Simulation summary

With r2SCAN, we obtain for SrCaZnS3 (space group C2/c, no. 15) (remark: without LO-TO splitting) an ω_max(Γ) of 304 cm^-1.
With PBEsol, we obtain for B3 beryllium sulfide (remark: without LO-TO splitting) an ω_max(Γ) of 579 cm^-1.
Calculations on palmierite-type barium orthovanadate (under biaxial strain of -1.5% in the (0001) plane) with PBEsol (remark: without LO-TO splitting) yield an ω_max(Γ) of 860 cm^-1.
Calculations on AuZn2AlTe4 (space group I-42m, no. 121) (lattice parameters set to AgZn2AlTe4 values) with PET-OMat-S (machine-learned potential) (remark: without LO-TO splitting) yield an ω_max(Γ) of 294 cm^-1.
With rVV10, we obtain for HfVSe3Te (space group P3m1) (on the lattice of HfSnSe3Te) (remark: without LO-TO splitting) an ω_max(Γ) of 190 cm^-1.
With r2SCAN, we obtain for InGa3P2Sb2 (space group Pm, no. 6) (uniaxially strained by -1.5% along [100]) (remark: without LO-TO splitting) an ω_max(Γ) of 339 cm^-1.
Calculations on cubic inverse perovskite Sr3SiO with BEEF-vdW (remark: without LO-TO splitting) yield an ω_max(Γ) of 281 cm^-1.
With SevenNet-l3i5 (machine-learned potential), we obtain for Al2B3P4Sb (space group R3m, no. 160) (remark: without LO-TO splitting) an ω_max(Γ) of 783 cm^-1.
With r2SCAN, we obtain for chalcostibite copper antimony disulfide (under biaxial strain of -0.5% in the (001) plane) (remark: without LO-TO splitting) an ω_max(Γ) of 343 cm^-1. Experimentally, CuSbS2 (orthorhombic chalcostibite, Pnma) has a highest zone-centre phonon of 332 cm⁻¹ (film, Raman spectroscopy).
Calculations on Sn2Pb3Si3 (space group Cmm2, no. 35) with PET-MAD-S 1.6 (machine-learned potential) (remark: without LO-TO splitting) yield an ω_max(Γ) of 394 cm^-1.
Calculations on Al7As2Sb5 (space group R3m) (+2% uniaxial strain along [11-20], other dimensions held) with PET-OMAD-S (machine-learned potential) (remark: without LO-TO splitting) yield an ω_max(Γ) of 345 cm^-1.
With PBEsol, we obtain for ScTiPt4Al2 (space group P4/mmm, no. 123) (lattice parameters set to ScTiNi4Al2 values) (remark: without LO-TO splitting) an ω_max(Γ) of 429 cm^-1.
With r2SCAN, we obtain for PdPt5Ag2 (space group Immm, no. 71) (uniaxially strained by -0.8% along [001]) (remark: without LO-TO splitting) an ω_max(Γ) of 214 cm^-1.
Calculations on Zr2GaC (space group P63/mmc, no. 194) with PBEsol (remark: without LO-TO splitting) yield an ω_max(Γ) of 580 cm^-1.
With r2SCAN, we obtain for KCa2InCl6 (space group R3) (remark: without LO-TO splitting) an ω_max(Γ) of 257 cm^-1.
With PBEsol, we obtain for SrLaCu2Sb2 (space group P-3m1, no. 164) (remark: without LO-TO splitting) an ω_max(Γ) of 206 cm^-1.